{"compound": "MnP-type tungsten phosphide", "measured": "volume = 14.39 Å³/atom (diffraction)", "method": "r2SCAN meta-GGA", "atomic volume [Å^3/atom]": 14.5}
{"compound": "(101)-oriented Ga2SiSe surface", "space_group": "I-42d", "method": "r²SCAN+rVV10", "remark": "may be polar", "surface formation energy [J m-2]": 0.98}
{"compound": "CsCl-type IrGa", "space_group": "Pm-3m", "measured": "volume = 13.55 Å³/atom (diffraction)", "method": "r2SCAN meta-GGA", "atomic volume [Å^3/atom]": 13.9}
{"compound": "Tl3MnO6", "space_group": "R-3", "method": "HSE06 hybrid DFT", "maximum local magnetic moment [Bohr magnetons]": 4.13, "μ_0M_s [T]": 0.08, "ferromagnetic stabilization energy relative to the lowest competing magnetic order [meV per magnetic atom]": -13}
{"compound": "Mn3Si2Se6", "space_group": "P-31c", "method": "HSE06 hybrid DFT", "theoretical band gap E_g [eV]": 2.18}
{"compound": "Fe3Co", "space_group": "P4/mmm", "method": "r²SCAN, at 300 K with vibrations", "equilibrium volume at 300 K (r2SCAN + phonons) [Å^3/atom]": 11.59}
{"compound": "MnHf8Te6", "space_group": "Pmmn", "method": "r²SCAN+rVV10", "K_0 [GPa]": 68}
{"compound": "orthorhombic Sr2Ge", "space_group": "Pnma", "method": "HSE06 hybrid DFT", "theoretical band gap E_g [eV]": 0.80}